DFT results

The Hg_Al defect (site 3 of 4) in trigonal Al2AsGaN2 [P3m1, #156] (1 of 16 replaced) was studied in HSE06 (remark: doubtful: it includes the strain energy of another functional's geometry), where its substitution energy equals 3.46 eV. The (010) surface of monoclinic Ge2N4Si [P21/m, #11] (4.5-Å-thick slab) was studied in SCAN, where its ionization potential equals 6.22 eV. The As_Si defect (8-fold site) in tetragonal Fe5Si3U [P4/mmm, #123] (1 of 12 replaced) was studied in PBEsol (remark: doubtful), where its density of states within about 0.4 eV of the Fermi level equals 1.077 states/eV per atom, its spin polarisation near the Fermi level equals -31.62 %, its net spin moment of the cell equals 10.59 μB and its largest spin moment on one atom equals 2.314 μB. A sheet of Sn5S6Se4 [C2/m] (1 layer) was studied in HSE06+D3, where its mean distance to the nearest neighbour equals 2.591 Å, its height between the outermost atoms equals 3.210 Å, its lattice constant a equals 3.716 Å and its lattice constant b equals 32.11 Å. The H_O defect (1-fold site) in triclinic F3O4PSn3 [P1, #1] (1 of 12 replaced) was studied in LDA (remark: doubtful: it includes the strain energy of another functional's geometry), where its substitution energy equals 5.70 eV. Within PBEsol, the (100) surface of tetragonal IrRh3 [I4/mmm, #139] (5.7-Å-thick slab) is found to have a density of states within about 0.2 eV of the Fermi level of 1.403 states/eV per atom. Within v2-sregTM, the Ir_Cu defect in trigonal Al3Cu2 [P-3m1, #164] (1 of 12 replaced) is found to have a density of states within about 0.4 eV of the Fermi level of 0.261 states/eV per atom. Within HSE06, the v_Ru× defect (site 2 of 3) in orthorhombic P2Ru3Ti [Pmc21, #26] (cell size N_atoms = 24) is found to have a density of states within about 0.4 eV of the Fermi level of 0.354 states/eV per atom. The (11-20) surface of rhombohedral CdHg3Se2Te2 [R3m, #160] (4.5-Å-thick slab) was studied in BEEF-vdW, where its ionization potential equals 5.47 eV. rhombohedral KPrS2 [R-3m, #166] was studied in PBEsol, where its volume equals 26.8 Å³ per atom. As measured, it has a volume of 27.77 Å³/atom (302 K, diffraction). Within r²SCAN+rVV10, a two-dimensional structure of monoclinic PtSSe3Zr [Cm, #8] (2L) (remark: doubtful) is found to have an ionization potential of 5.40 eV. Within MACE-MPA-0 (machine-learned potential), a neutral Cu interstitial in BeP2 [P21/c] (24-atom cell, Be-rich) is found to have a defect formation energy of 1.15 eV. The (110) surface of cubic AlMgNiRu [F-43m, #216] (4.2-Å-thick slab) was studied in MVS, where its work function equals 3.98 eV. Within PBEsol, tetragonal CrMn2Si [P4/mmm, #123] is found to have a density of states within about 0.2 eV of the Fermi level of 0.695 states/eV per atom, a mean Fermi velocity of 2.601 10⁵ m/s, a shear modulus (Hill average) of 131.4 GPa, a Young's modulus (Hill average) of 341.1 GPa, an elastic constant C11 of 430.8 GPa and an elastic constant C12 of 195.3 GPa. Within N12, the (010) surface of monoclinic Ba2Cu2S5Th [C2/m, #12] (8.1-Å-thick slab) is found to have an electron affinity of 2.66 eV. Within r²SCAN, the Mo_Ta defect in orthorhombic O4SbTa [Pnna, #52] (1 of 8 replaced) is found to have a net spin moment of the cell of 1 μB.